QSGW with the vertex gives alpha-SnS an Eg (QSGW with vertex corrections) of 1.32 eV and a minimum direct band gap from QSGW with vertex corrections of 1.53 eV. Measurements on it find a band gap of 1.08 eV (300 K, optical absorption) and a smallest direct gap of 1.28 eV (orthorhombic puckered-layer (Pmcn), 300 K, polarized reflection/transmission).

r2SCAN meta-GGA gives the (001) surface of La₁₆Si₁₁Sb (#81) a surface energy of 0.9 J/m².

r2SCAN+U gives 2H-SrNiO₃ a calculated E_gap of 1.8 eV.

r2SCAN+rVV10 predicts that the (31-1) surface of Ag3Al5 (Cm) has a surface energy of 1.0 J/m².

r2SCAN meta-GGA gives ScHf5N6 (R-3m) a ρ of 12.22 g/cm3, an energy relative to competing phases of 3 meV/atom, a cohesion energy of 7.36 eV per atom and a DOS at the Fermi level of 0.18 per eV per atom.

a learned potential, on slabs that it relaxed and DFT didn't gives Rb₂MnH₆ (#225) (face: (1 0 0)) a weighted surface energy ⟨γ⟩ from the Wulff construction (slabs optimised with an ML potential, not with DFT) of 0.18 J/m², an area fraction of the dominant facet family in the Wulff shape (MLIP-relaxed slabs, no DFT relaxation) of 58 %, a flatness of the Wulff polyhedron based on surface slabs relaxed only with a machine-learned force field of 1, an equilibrium morphology elongation (slabs optimised with an ML potential, not with DFT) of 1, an equilibrium morphology sphericity (slabs optimised by ML potential, not by DFT) of 0.92 and an A({100})/A_total in the Wulff construction (slabs relaxed by MLIP only, not DFT) of 0.00 %.

r2SCAN meta-GGA gives the (13-40) surface of Ta3Se4 (P63/m) a workfunction of 4.5 eV.

r2SCAN+U gives the (100) surface of MnV₂O₅ (#63) a surface energy of 0.9 J/m².

the study of a defect (r2SCAN+rVV10, against HSE06's band edges) gives zinc at an interstitial site in Bi₂OS₂ (#129) a defect formation energy for a midgap Fermi level, minimized over the allowed atomic chemical potentials of 0.68 eV and an interstitial E_f at EF = Eg/2 (elemental chemical potential) of -0.50 eV.

r2SCAN meta-GGA predicts that the (111) surface of Zr₆PtGa (#200) (remark: on (111), S next to Zr, H to Ga and Zr) has a dissociative chemisorption energy of H₂S with fragments on neighbouring sites at the r²SCAN level of -3.19 eV.

r2SCAN+rVV10, from the elastic constants predicts that calcite-type GaBO₃ has a vL (polycrystal) of 8.70 km s⁻¹, a transverse elastic wave velocity vt of the polycrystalline material of 4.89 km s⁻¹ and a Debye characteristic temperature from elastic data of 785 K.

r2SCAN meta-GGA predicts that Bi₃OsTa₁₂O₃₆ (#8) has a cell volume per atom of 13 A^3/atom.

PBEsol, harmonic predicts that ScZr₃N (#221) has a lowest Γ-point optical phonon frequency (PBEsol, negative if imaginary) of 150 cm⁻¹, a GGA-PBEsol frequency of the top Gamma-point phonon excluding the LO shift of 496 cm⁻¹, a PBEsol-calculated frequency of the lowest-lying cell-doubling phonon (negative for an unstable mode) of -35 cm⁻¹, a largest imaginary phonon frequency from PBEsol (shown as negative, 0 if none) of -35 cm⁻¹ and a highest phonon frequency calculated with PBEsol of 516 cm⁻¹.

HSE06 hybrid DFT gives BaAl4Se7 (Pc) a calculated E_gap of 3.3 eV.

r2SCAN meta-GGA predicts that rock-salt BaTe (Fm-3m) has an E_form of -2.1 eV per atom. Experimentally, it has a formation enthalpy of -269.6 kJ/mol, or -1.397 eV/atom.

r2SCAN meta-GGA gives the (112) surface of ErMnGe (#62) a surface energy of 1.3 J/m².

r2SCAN+rVV10 gives a neutral Bi vacancy in BiSe2 (C2/m) (Bi-rich) a defect formation energy of 2.4 eV.

HSE06 hybrid DFT predicts that Mg₂Ga₂Se₂S₃ (#164) has a calculated Eg^dir of 2.52 eV.

r2SCAN meta-GGA predicts that ZrTi₂O₆ (#12) has an E_form of -3.4 eV per atom.

r2SCAN meta-GGA predicts that Hg₂NiTeO₆ (#148) has a maximum on-site magnetic moment of 1.66 μB.

r2SCAN meta-GGA gives NaBi₅O₈ (#2) a bulk modulus K of 29 GPa.

r2SCAN+rVV10 gives Pt₄SeS₃ (#115) a modulus of elasticity in shear of 31 GPa and a Young's modulus E of 86 GPa.

rev-vdW-DF2 gives Bi4Sb2Te3 (P-3m1) an E_form of -0.1 eV per atom.

r2SCAN, against HSE06's band edges predicts that antimony incorporated on the tin sublattice in Ti₂SnO₆ (#162) has a donor energy level below the bottom of the conduction band of 0.44 eV, an acceptor level above the VBM of 3.03 eV and an energy separation between the deepest defect level and the nearest band edge of 0.44 eV.

r2SCAN meta-GGA predicts that the (10-10) surface of Ti3SiN2 (P63/mmc) has an energy of oxygen adsorption with the regularized-restored SCAN (r²SCAN) functional of -1.738 eV.

r2SCAN meta-GGA predicts that the (11-24) surface of La2In (P-6m2) has a workfunction of 3.0 eV.

r2SCAN+rVV10 predicts that K₂SiSe₃ (#2) has a magnetic moment per atom of 0.0 Bohr magnetons per atom.

r2SCAN meta-GGA predicts that the (114) surface of CaPd₅Ge₂ (#139) has a surface energy of 1.0 J/m².

r2SCAN+rVV10 gives Na₂Ni(C₃H₂O₃N₃)₄·6H₂O (#2) an E_form of -0.9 eV per atom.

r2SCAN meta-GGA gives the (101̄0) surface of Lu₈Y₇SbO₂₄ (#164) a surface energy of 1.1 J/m².

r2SCAN meta-GGA gives Ba₃Zn₂Sb₄ (#12) a bulk modulus K of 35 GPa.

r2SCAN+rVV10 gives the (0001) surface of SmBiTe₃ (#160) a surface energy of 0.2 J/m².